DFT results

At the SG4 level, a cesium-for-francium substitution (Cs_{Fr}) in Fr₂LiAlF₆ (space group P3̄m1) (1 of 6 replaced) shows a computed widest gap in the density of states around EF of 6.630 eV and a computed energy separation between the highest filled and lowest empty states of 6.630 eV.
According to HSE06, a boron-for-gallium substitution (B_{Ga}) in In₃GaAl₂N₆ (space group R3) (1 of 4 replaced) has a computed widest gap in the density of states around EF of 1.972 eV and a computed energy separation between the highest filled and lowest empty states of 1.972 eV.
According to r2SCAN, an iridium-for-indium substitution (Ir_{In}) in WZ InP (1 of 18 replaced) has a computed widest gap in the density of states around EF of 0.366 eV and a computed energy separation between the highest filled and lowest empty states of 0.000 eV. Measurements on InP (P63mc) find a band gap of 1.42 eV (nanostructure, 300 K, photoluminescence).
At the HSE06 level, a neutral S vacancy (site 1 of 2) in Ge7S2Se4Te (space group Cm) (42-atom cell) shows a computed widest gap in the density of states around EF of 0.256 eV and a computed energy separation between the highest filled and lowest empty states of 0.256 eV.
At the r2SCAN+rVV10 level, an arsenic-for-vanadium substitution (As_{V}) (5-fold site) in V₂O₅ (space group P1̄) (1 of 8 replaced) shows a computed widest gap in the density of states around EF of 1.699 eV and a computed energy separation between the highest filled and lowest empty states of 1.699 eV. As measured, undoped V2O5 (Pmmn) has a band gap of 2.2 eV.
According to TASK, RuAl2 (space group Fddd) has a computed widest gap in the density of states around EF of 0.266 eV and a computed energy separation between the highest filled and lowest empty states of 0.266 eV. When it is measured, the band gap is 0.3 eV (polycrystal, 95% dense, Arrhenius fit of resistivity above 500 K).
According to LDA, a neutral Al-on-In antisite (site 1 of 3) in In3Al5PAs7 (space group R3m) (48-atom cell) has a computed widest gap in the density of states around EF of 0.760 eV and a computed energy separation between the highest filled and lowest empty states of 0.760 eV.
At the r2SCAN+rVV10 level, a calcium-for-lanthanum substitution (Ca_{La}) in LiLa₂FeO₆ (space group R3̄) (1 of 8 replaced) (remark: not the ground state) shows a computed widest gap in the density of states around EF of 1.165 eV and a computed energy separation between the highest filled and lowest empty states of 0.000 eV.
At the PBEsol level, a vanadium-for-copper substitution in chalcopyrite CuGaSe₂ (1 of 10 replaced) (remark: doubtful) shows a computed widest gap in the density of states around EF of 0.213 eV. Experiment gives undoped CuGaSe2 (chalcopyrite, I-42d) a band gap of 1.67 eV (direct).
According to MVS, a palladium-for-zinc substitution (Pd_{Zn}) (site 3 of 3) in 6H-ZnS (space group P6₃mc) (1 of 18 replaced) has a computed widest gap in the density of states around EF of 2.067 eV and a computed energy separation between the highest filled and lowest empty states of 0.000 eV. As measured, undoped ZnS (6H, P63mc) has a band gap of 3.84 eV.
According to r2SCAN, NbVO₅ (space group P4/nmm) has a computed widest gap in the density of states around EF of 2.067 eV and a computed energy separation between the highest filled and lowest empty states of 2.067 eV.
At the HSE06+D3(BJ) level, a platinum-for-copper substitution (Pt_{Cu}) in CuC₂N₃ (space group Cmcm) (1 of 6 replaced) shows a computed widest gap in the density of states around EF of 1.494 eV and a computed energy separation between the highest filled and lowest empty states of 0.000 eV.